Computed values

Task: estimate the MS2 result for LaC8 (P6/mmm, #191).
Answer: electronic DOS in a window of about ±0.4 eV centered on the Fermi energy 0.197 states/eV per atom

Task: estimate the optB88-vdW result for the (001) surface of Pt2Pd8Sn (C2/m) (5.9 Å film) (remark: doubtful: it includes the strain energy of another functional's geometry).
Answer: surface energy 2.1 J/m2

Task: estimate the PET-OMAD-S (machine-learned potential) result for Pb4CdSTe4 (R-3m, #166).
Answer: E_f -0.4 eV per atom

Task: estimate the r²SCAN result for a neutral ruthenium vacancy defect in TaRu2Fe (Fm-3m, #225) (calculated in a cell of 32 atoms).
Answer: average outward displacement of the defect's nearest neighbors -0.061 Å and max. displacement of host atoms 0.070 Å

Q: What does rMS-RPBEl give for TiRhCu (Cmcm, #63)?
A: The theoretical bandgap energy is 0.0 eV.

Q: What does HSE03 give for a neutral nickel vacancy defect in Ba2NiO4 (I4/mmm, #139) (calculated in a cell of 35 atoms)?
A: The total magnetization of the cell is 4 Bohr magnetons and the largest atomic spin magnetic moment is 0.856 Bohr magnetons.

Q: What does optPBE-vdW give for CrMnSe4 (P2/m, #10)?
A: The electronic DOS in a window of about ±0.2 eV centered on the Fermi energy is 0.386 states/eV per atom, the spin polarisation in the vicinity of the Fermi level is 61.57 % and the largest atomic spin magnetic moment is 3.047 Bohr magnetons.

Task: estimate the r²SCAN result for substitutional nickel on the cobalt site (site 3 of 3) in RuCo5Al6 (Cmmm, #65) (with 10% nickel).
Answer: electronic DOS in a window of about ±0.4 eV centered on the Fermi energy 0.337 states/eV per atom

Q: What does TASK give for Pb2CdTe3 (11-20) (P-3m1, #164) (11.1 Å thick)?
A: The IP is 4.9 eV.

Task: estimate the PBEsol result for substitutional nitrogen on the oxygen site (site 1 of 2) in Sc2CoSnO6 (R3, #146) (on 1 of 24 sublattice sites).
Answer: largest atomic spin magnetic moment 2.599 Bohr magnetons

Task: estimate the PBEsol result for BaSrAgBi (110) (F-43m, #216) (11.5 Å thick).
Answer: IP 2.9 eV

Q: What does r²SCAN give for substitutional lithium on the magnesium site in magnesium sulphate (Pmn2_1, #31) (on 1 of 4 sublattice sites)?
A: The a-axis length is 5.934 Å, the cell length b is 4.688 Å, the c is 4.655 Å, the average distance from the dopant site to its 6 nearest neighbors is 2.173 Å and the ΔV/V (per-atom volumes) is 0.841 %.

Q: What does r²SCAN give for a neutral native phosphorus interstitial in Y2ZrP3 (I4/mmm, #139) (calculated in a cell of 30 atoms)?
A: The max. displacement of host atoms is 1.014 Å.

Q: What does vdW-DF3-opt1 give for substitutional boron on the carbon site (next to 3 Hf and 3 Zr) in Hf2Zr2C3 (P-1, #2) (on 1 of 12 sublattice sites)?
A: The electronic DOS in a window of about ±0.4 eV centered on the Fermi energy is 0.351 states/eV per atom.

Task: estimate the vdW-DF-C09 result for the (110) surface of Nb3IrPt2 (P4/mmm) (7.9 Å film) (remark: doubtful: it includes the strain energy of another functional's geometry).
Answer: surface energy 3.2 J/m2

Task: estimate the HSE06+D3(BJ) result for a neutral Se-on-S antisite (site 3 of 4) in SnSSe (P3m1) (36-atom cell).
Answer: theoretical maximum bandgap in the neighbourhood of the Fermi energy 1.193 eV and theoretical E_gap (HOMO-LUMO) 1.193 eV
In experiments on SnSSe (alloy, P-3m1), the band gap is 1.59 eV (nanostructure, diffuse reflectance).